DFT results

With r2SCAN, we obtain for hcp copper a volume per atom of 11.5 Å³/atom. As measured, Cu (Fm-3m) has a volume of 11.50 Å³/atom (diffraction).

Calculations on Se substituting for Te (site 1 of 2) in BaCu2Te2 in Pnma, orthorhombic (1 in 16) with HSE06 yield a theoretical max. energy gap near EF of 1.309 eV and a theoretical energy gap between occupied and unoccupied states of 1.309 eV.

With r2SCAN, we obtain for the (11-20) facet of MnCuGa in P6_3/mmc, hexagonal (8.2 Å film) a DOS near EF (about ±0.2 eV) of 0.458 states/eV per atom, a spin polarisation near the Fermi level of -35.46 % and a largest on-site spin moment of 4.107 μ_B.

With LDA, we obtain for the (101) facet of Ba3Mg2Zn in P4/mmm, tetragonal (11.7 Å film) a DOS near EF (about ±0.2 eV) of 0.919 states/eV per atom.

With r2SCAN, we obtain for Fe12GaGe3 in Imm2, orthorhombic a DOS near EF (about ±0.4 eV) of 0.550 states/eV per atom, a spin polarisation near the Fermi level of -26.05 % and a largest on-site spin moment of 2.529 μ_B.

Calculations on B substituting for C (next to 3 Si and 1 W) in WSi5C6 in P2 (1 in 12) with BEEF-vdW (remark: doubtful: it includes the strain energy of another functional's geometry) yield a substitutional energy of 0.15 eV.

Calculations on P substituting for Si (site 2 of 5) in Ti2Si5C7 in R3m, rhombohedral (5% P) with PBEsol (remark: doubtful: the k-mesh, or the interpolation on it, may be too coarse) yield a theoretical max. energy gap near EF of 1.130 eV.

Calculations on the (110) facet of Sc8AgGa2 in C2/m, monoclinic (4.4 Å film) with HSE12 yield a DOS near EF (about ±0.2 eV) of 0.585 states/eV per atom.

Calculations on Sc6BiO12 in R-3, rhombohedral with PBEsol (remark: without LO-TO splitting) yield a highest Γ-point phonon frequency of 642 cm-1.

Calculations on the (100) facet of BaScAu in P4/nmm, tetragonal (9.6 Å film) with HSE06 yield a DOS near EF (about ±0.2 eV) of 0.781 states/eV per atom.

Calculations on P substituting for Se (next to 3 Cu and 1 Ta) in Cu6TaNbSe8 in I-4m2 (1 in 16) with BEEF-vdW (remark: doubtful: it includes the strain energy of another functional's geometry) yield a substitutional energy of 1.37 eV.

Calculations on Pd3Ag in Pm-3m, cubic with BEEF-vdW yield a DOS near EF (about ±0.2 eV) of 1.042 states/eV per atom.